Ge2CrWTe6, 2D form by PBE (remark: doubtful) → WF 4.66 eV
Y6ScInN8 [R-3m], (10-10) in-plane biaxial strain of -2% by PET-OMat-S (machine-learned potential) → average volume per atom 13.7 Å^3/atom
InGaAl2P4 [R3m], uniaxial ε_[0001] = +1.5%, ε⊥ = 0 by LDA → electron effective mass 0.32 m₀
sodium antimony hexafluoride [Fm-3m], -0.8% [110] uniaxial strain by RPBE → electron effective mass 0.97 m₀
hafnium(IV) silicate [I41md], P = 15 GPa by r2SCAN → electron effective mass 1.52 m₀
PbCdSeTe [R3m] by revTPSS → average volume per atom 28.2 Å^3/atom
ScGa2AlO6 [Cm], +1.5% (100) biaxial strain, out-of-plane dimension fixed by LAK → theoretical bandgap 3.38 eV
Ga2TeSe [P63mc] by rSCAN → orientationally averaged effective hole mass (harmonic average) 0.275 m₀
AgCl [P63mc] by GFN1-xTB (tight binding) → average volume per atom 27.7 Å^3/atom [experiment: AgCl (Fm-3m): volume 21.33 Å³/atom (diffraction)]
Hf2Zr2C3N [R3m] by PET-MAD-S 1.6 (machine-learned potential) → elastic stiffness coefficient c44 173.4 GPa
CoPtNi [I4mm] by EAM (force field) → modulus of rigidity (Hill average) 56.44 GPa, Hill-averaged Young's modulus 154.2 GPa, elastic stiffness coefficient c11 291.0 GPa, elastic stiffness coefficient c12 138.9 GPa, elastic stiffness coefficient c13 175.2 GPa, elastic stiffness coefficient c33 197.9 GPa
HfTaC [R3m] by SevenNet-0 (machine-learned potential) → bulk modulus B0 207 GPa
FeCo7 [P4/mmm], -1% [100] uniaxial strain by EAM (force field) → average volume per atom 11.2 Å^3/atom
tin ditelluride, 2D form by PBE → average nearest-neighbor distance ⟨dNN⟩ 2.978 angstrom, thickness excluding van der Waals radii 3.573 angstrom, cell length a 4.127 angstrom, mean Te-site bond distance (CN = 3) 2.978 angstrom
Nb4SbAsN2 [Pc] by PET-OMat-S (machine-learned potential) → average volume per atom 16.0 Å^3/atom
Sb6SeTe8 [Cm] by PET-OMat-S+D3(BJ) (machine-learned potential) → modulus of rigidity (Hill average) 16.96 GPa, Hill-averaged Young's modulus 42.27 GPa
AuVO2 [Ama2] by PBE+U → average volume per atom 13.0 Å^3/atom
TaCu [C2/m], -1% [100] uniaxial strain by PET-OMat-S (machine-learned potential) → average volume per atom 15.4 Å^3/atom
Li3AgCl4 [R-3m] by PBEsol → average volume per atom 17.3 Å^3/atom
fcc titanium by GFN1-xTB (tight binding) → modulus of rigidity (Hill average) 60.70 GPa, Hill-averaged Young's modulus 160.7 GPa, E − E_hcp -11.79 meV per atom, νH 0.324, polycrystalline longitudinal elastic wave velocity vl 7.333 km s⁻¹, S-wave velocity of the polycrystalline material 3.745 km s⁻¹ [experiment: Ti (P63/mmc): shear modulus 43.8 GPa (293 K), Young's modulus 120 GPa (polycrystal, 99.4 wt.% purity), Poisson's ratio 0.321 (293 K), longitudinal speed of sound 6.07 km/s (polycrystal, 295 K), transverse speed of sound 3000 m/s (mean value)]
MgScGaO4 [R3m], -1.6% biaxial strain in the (0001) plane by LDA → electron effective mass 0.41 m₀
Sr2HfZrN4 [C2/m], +4.5% uniaxial strain along [100] by PBEsol → maximum first-shell bond length around hafnium 2.258 angstrom, average strain perpendicular to the loading direction -0.728 %
MgCd2ZnO4 [P3m1] by PBEsol → electron effective mass 0.10 m₀
copper scandium oxide [R3m], P = 1.5 GPa by PBEsol → average volume per atom 12.2 Å^3/atom [experiment: CuScO2 (P63/mmc) at ambient pressure: volume 12.79 Å³/atom (250 K, diffraction)]
Si2GeO6 [C2], (001) in-plane biaxial strain of +2.4% by B3LYP → theoretical bandgap 6.95 eV
cubic aluminum monophosphide, (110) in-plane biaxial strain of +1.2% by SevenNet-l3i5+D3(BJ) (machine-learned potential) → energy relative to the unstrained structure 3.162 meV per atom, ⟨σ∥⟩ (tension positive) 2.065 GPa
HfZrTi2Se8 [Pm] by MACE-MPA-0 (machine-learned potential) → E_f -1.09 eV per atom
HfPdTe4 [P2/m] by rVV10 → Debye temperature from elastic constants 144.2 K
14H-carborundum by GLLB-SC → electron effective mass 0.49 m₀ [experiment: SiC (α, wurtzite, P63mc): electron mass 0.6 m_e]
iron monosilicide [C2/m] by PBE → shortest Fe nearest-neighbor distance 2.330 angstrom
CoPtPd2Si4 [Pm], +1.5% uniaxial strain along [001] by MACE-MPA-0 (machine-learned potential) → energy relative to the unstrained structure 1.390 meV per atom, longitudinal stress in uniaxial tension (+) or compression (−) 2.118 GPa
In2Sc4AlN7 [Imm2] by SCAN (remark: doubtful: it includes the strain energy of another functional's geometry) → E_f -1.37 eV per atom